Computed values

tetragonal Ba1 Ga1 Pd1 Si2 (space group I4mm, no. 107) was studied in LAK, where its formation energy equals -0.37 eV per atom. SnGe3Si6 (space group I-4m2) (-3% uniaxial strain along [110]) was studied in DFT-LDA, where its energy relative to the unstrained cell equals 6.636 meV/atom and its uniaxial stress, positive in tension equals -3.225 GPa. orthorhombic Al4 Mo1 Pt2 Ta1 (space group Pmmm, no. 47) was studied in r2SCAN meta-GGA, where its formation energy equals -0.52 eV per atom. Within DD-r2SCANH, orthorhombic Cs1 Rb1 Te2 (space group Pmc21, no. 26) (+2% biaxial strain parallel to (001)) is found to have a theoretical band gap of 2.48 eV. Within SCAN, cubic Cu1 Ni1 (space group Pm-3m, no. 221) is found to have a density of states within about 0.2 eV of the Fermi level of 1.313 states/eV per atom, a mean Fermi velocity of 2.154 10⁵ m/s, a spin polarisation near the Fermi level of -66.06 % and a largest spin moment on one atom of 0.228 μB. MoPt2-type VPt2 (-0.75% biaxial strain parallel to (010)) was studied in SG4, where its density of states within about 0.2 eV of the Fermi level equals 0.662 states/eV per atom, its mean Fermi velocity equals 4.834 10⁵ m/s, its energy relative to the unstrained cell equals 1.956 meV/atom and its mean in-plane stress, positive in tension equals -2.797 GPa. tetragonal Cr3 Mn1 Sn2 (space group P4mm, no. 99) was studied in HSE03, where its theoretical band gap equals 0.00 eV. Within r2SCAN+D3(BJ), rhombohedral Au1 Cl1 O2 Sr2 (space group R-3m, no. 166) is found to have a volume of 21.8 Å³ per atom. Within HSE06 hybrid DFT, MoSeTe (space group P-3m1) (on the lattice of ZrSeTe) is found to have a theoretical band gap of 0.00 eV. half-Heusler ScPdSb (+1.5% biaxial strain parallel to (001)) was studied in GGA-PBEsol, where its energy relative to the unstrained cell equals 4.477 meV/atom and its mean in-plane stress, positive in tension equals 2.342 GPa. chalcopyrite ZnSnAs2 (space group I-42d, no. 122) was studied in mBEEF, where its volume equals 25.5 Å³ per atom. When it is measured, the volume is 25.04 Å³/atom (diffraction). CdHfN2 (space group I41/amd) was studied in SG4, where its elastic constant C13 equals 137.5 GPa, its elastic constant C33 equals 207.1 GPa, its elastic constant C44 equals 102.0 GPa, its Poisson's ratio (Hill average) equals 0.290, its longitudinal speed of sound in a polycrystal equals 5.472 km/s and its transverse speed of sound in a polycrystal equals 2.973 km/s.